Simulation summary

HSE06 hybrid DFT gives Mg2Cd2STe3 (No. 8) (under biaxial strain of -2.4% in the (001) plane) a theoretical E_gap of 2.01 eV.
HSE06 hybrid DFT predicts that Zr3CuZn2 (No. 123) has a theoretical E_gap of 0.00 eV.
r2SCAN+D3(BJ)-ATM predicts that Ag2InGaTe4 (No. 121) has a theoretical E_gap of 0.22 eV. Measurements on AgGa0.5In0.5Te2 (alloy, I-42d) find a band gap of 1.12 eV (film, 295 K, optical absorption edge).
HSE06 hybrid DFT predicts that AlSb (No. 216) (under biaxial strain of +2.4% in the (110) plane) has a theoretical E_gap of 1.49 eV. When unstrained AlSb (sphalerite, F-43m) is measured, the band gap is 1.6 eV (298 K).
TM gives Y2MoO6 (I-42m) (on the lattice of Lu2MoO6) a theoretical E_gap of 3.52 eV.
rMS-RPBEl predicts that In4AlNSb4 (No. 160) has a theoretical E_gap of 0.00 eV.
DD-r2SCANH predicts that Li7O2Cl3 (I4/mmm) has a theoretical E_gap of 8.40 eV.
EV93 predicts that chalcopyrite AgAlS2 (I-42d) has a theoretical E_gap of 2.65 eV. Experiment gives it a band gap of 3.13 eV (chalcopyrite).
HISS+SOC gives ordered Sc0.125Al0.875N (No. 156) a theoretical E_gap of 4.85 eV.
DFT-LDA gives LiAgGa2S4 (No. 121) (under biaxial strain of +2.4% in the (001) plane) a theoretical E_gap of 1.33 eV.
DD-RSH-CAM gives In2Ge2O7 (Fd-3m) a theoretical E_gap of 4.34 eV. In experiments on In2Ge2O7 (C2/m), the band gap is 4.43 eV.
HSE06 hybrid DFT gives ordered Mg0.5Zn0.5Se (No. 160) a theoretical E_gap of 2.74 eV.
RS-DDH gives ordered Cd0.5Zn0.5Te (No. 25) (under biaxial strain of -1% in the (001) plane) a theoretical E_gap of 1.70 eV.
rev-vdW-DF2 gives Cu2SnTe3 (Imm2) a theoretical E_gap of 0.00 eV.
HSE06 hybrid DFT predicts that ordered SnS1.75Se0.25 (No. 160) has a theoretical E_gap of 1.82 eV.
HSE06 hybrid DFT gives KNCO (R3m) a theoretical E_gap of 5.79 eV.
GW (G₀W₀@HSE06) predicts that AlInPSb (No. 8) has a theoretical E_gap of 1.54 eV.
HISS predicts that CaLa2Cd3 (P4/mmm) (on the lattice of CaLa2Zn3) has a theoretical E_gap of 0.00 eV.
HSEsol gives ε-FeSi (P213) a theoretical E_gap of 1.40 eV. Measurements on it find a band gap of 0.04 eV (approximate, correlated semiconductor, low-temperature gap).
DFT-LDA gives VWIrNi (No. 47) a theoretical E_gap of 0.00 eV.
GW (G₀W₀@r2SCAN) predicts that CuNiGe3O8 (Cm) (-2.25% biaxial strain in the (100) plane, other dimensions held) has a theoretical E_gap of 3.73 eV.
vdW-DF3-opt2 gives Sc2O3 (Immm) (on the lattice of Ti2O3) a theoretical E_gap of 3.06 eV. Experiment gives unstrained Sc2O3 (bixbyite, Ia-3) a band gap of 6.3 eV.
DD-RSH-CAM gives Li7TaO6 (No. 146) (under biaxial strain of -1.5% in the (11-20) plane) a theoretical E_gap of 8.07 eV.
HSE03+SOC predicts that SnSTe (No. 186) has a theoretical E_gap of 0.00 eV.
DFT (PBEsol) gives KNa2SbSe3S (No. 8) a theoretical E_gap of 1.24 eV.
DFT (PBEsol) gives Ba2Sr3Pd (No. 71) a theoretical E_gap of 0.00 eV.
DFT-LDA predicts that Ba2TiMnSe6 (No. 164) (+2.25% (0001) biaxial strain, out-of-plane dimension fixed) (remark: not the ground state) has a theoretical E_gap of 0.00 eV.
DFT-LDA gives Ba2Au4ZnGaIn2 (No. 21) (under biaxial strain of -1% in the (001) plane) a theoretical E_gap of 0.00 eV.
HSE06 hybrid DFT gives MgZrTiO5 (No. 36) (at a pressure of 2 GPa) a theoretical E_gap of 5.03 eV.
DD-r2SCANH predicts that MgZn4S2Se3 (R3m) has a theoretical E_gap of 3.18 eV.
SOGGA predicts that Na2CdS2 (No. 156) has a theoretical E_gap of 0.96 eV.
HSE06+D3(BJ) gives InGaSSe (No. 8) (-2.25% (001) biaxial strain, out-of-plane dimension fixed) a theoretical E_gap of 2.08 eV.